crystal & symmetry & case & method & remark & mean atomic volume [Å³ per atom] & experimental value \\
\hline
AuGeTe4 & C2/m & -2.4% biaxial strain in the (010) plane & hybrid DFT (HSE06) & - & 26.3 & - \\
LuAgSSe & R$\bar{3}$m & +1.5% (11$\bar{2}$0) biaxial strain & DFT (r2SCAN) & - & 22.7 & - \\
InAl$_{3}$P$_{2}$As$_{2}$ & Cm & - & DFT (r2SCAN) & - & 22.9 & - \\
Zr$_{2}$Al & I4/mcm & ε_[100] = +4.5%, uniaxial & DFT-PBEsol & - & 20.6 & - \\
TaNbCo4Al6 & I4/mmm & - & r2SCAN+rVV10 & - & 12.9 & - \\
MgF2 & Pa-3 & - & DFT-PBEsol & - & 10.0 & MgF2 (P42/mnm): volume = 10.87 Å³/atom (diffraction) \\
CdHgZn$_{2}$Te$_{4}$ & P$\bar{4}$2m & - & AM05 & - & 31.4 & - \\
tin selenide & P3m1 & -1.2% (0001) biaxial strain & DFT (LDA) & doubtful: it relaxed to a cell whose proportions differ from the given one's by over 8% & 27.7 & unstrained SnSe (Fm-3m): volume = 27.27 Å³/atom (diffraction) \\
Ca$_{2}$La$_{4}$Ge$_{2}$ON & I4/mmm & - & DFT (r2SCAN) & - & 23.9 & - \\
zinc blende cupric oxide & - & ε_[110] = +2.4%, uniaxial & DFT (LDA) & - & 10.7 & unstrained CuO (C2/c): volume = 10.13 Å³/atom (diffraction) \\
ZrTeS$_{4}$ & P2/m & - & HSE06+D3(BJ) & - & 22.2 & - \\
CsLiTeCl$_{6}$ & P312 & - & DFT-PBEsol & - & 32.5 & - \\
CdPbP$_{2}$ & I$\bar{4}$2d & - & DFT (LDA) & - & 25.7 & - \\
Sn$_{3}$Ge$_{8}$Pb & P3m1 & -2.25% (11$\bar{2}$0) biaxial strain & MACE-MPA-0 (machine-learned potential) & - & 26.9 & - \\
ZnVF6 & P312 & - & DFT-PBEsol & - & 11.7 & - \\
Pb$_{2}$Ge$_{7}$Si$_{3}$ & P3m1 & - & optB88-vdW & - & 26.1 & - \\